Simulation summary

Compound, System, Theory, Remark, Theoretical band gap [eV], observed
stannite SnZnCu2Se4, strained +4.5% in shear between [110] and [001], B3PW91, "doubtful: the step to a band edge, which was taken from another method's bands, may not hold here", 0.79, unstrained SnZnCu2Se4 (I-4): band gap 1.0 eV